| Crystal | Space group | System | Theory | Calculated band gap [eV] | experimental value |
|---|---|---|---|---|---|
| rhombohedral InBPAs | R3m | same cell size and shape as GaBPAs | M06-SX | 0.00 | - |
| SeS | C2 | - | rev-vdW-DF2 | 1.38 | - |
| hexagonal Y₂TiPd₆ | P6/mmm | - | PBEsol | 0.00 | - |
| tetragonal PtCdIn | P4/nmm | - | HSE12+SOC | 0.00 | - |
| hexagonal diamond silicon | - | -3.6% biaxial strain parallel to (11-20), zero out-of-plane strain | mBJ | 0.41 | unstrained Si (4-layer polytype, P63/mmc): band gap = 1.2 eV (optical transmission) |
| rhombohedral MgCN₂ (magnesium cyanamide) | R-3m | - | HSE06 | 5.15 | - |
| orthorhombic Pb₂ScBiSn₂O₉ | Cmmm | same cell size and shape as Ba₂ScBiSn₂O₉ | LDA | 1.81 | - |
| Hg7Cu | Cmmm | - | HISS | 0.00 | - |
| hexagonal VCrPt₆ | P-6m2 | - | HSE06 | 0.00 | - |
| Co2Al3 | P-3m1 | -1% biaxial strain in the (11-20) plane | WC | 0.00 | - |
| monoclinic Mn₄OsGa | C2/m | - | PBEsol+DMFT | 0.00 | - |
| monoclinic Li₄SiGeS₆ | Cm | under biaxial strain of +3% in the (001) plane | SOGGA | 1.35 | - |